AmSr2O4 (Pbam) by r²SCAN => magnitude of the Am spin magnetic moment with spin-orbit coupling 4.36 μ_B
MnC4H4O4·4H2O (P-1) by r²SCAN+U+rVV10 => V/N 8.2 Å³/atom; vs measured: volume 8.60 Å³/atom (293 K, diffraction)
CaTeSe2 (P4/mmm) by r²SCAN+rVV10 => free-carrier plasma frequency 7.79 eV, v_F,rms 15.1 ×10⁵ m/s, interconnect figure of merit ρλ 12.3 ×10⁻¹⁶ Ω m², ω_p,min 7.60 eV, maximum Drude plasma frequency 7.88 eV, ρ_0λ along the best axis 12.3 ×10⁻¹⁶ Ω m²
SnAu2Y2 (P42/mnm) by r²SCAN => mean Bader effective charge Q_B of Y 1.76 e, mean Bader effective charge Q_B of Au -1.51 e, mean Bader effective charge Q_B of Sn -0.50 e
PuCoZnO6 (P-31c) by r²SCAN+U => magnetic moment at the Pu site 1.31 μ_B, magnetic moment at the O site -0.09 μ_B
Zn3TlRb4F12 (Im-3m) by r²SCAN => E_hull 56 meV per atom, cohesive energy per atom 3.67 eV/atom, crystal density 5.24 g cm⁻³, formation energy E_f calculated with spin–orbit coupling (SOC) -2.657 eV/atom
Ca5As8 (C2/m) by HSE06 => calculated electronic band gap 1.18 eV
Fe2P-type Pd2Ge by r²SCAN => volume-normalised absorption cross-section of a small spherical particle in water over 400–700 nm 15 μm²/μm³, volume-normalised absorption cross-section of a small spherical particle in water over 700–1350 nm 5.9 μm²/μm³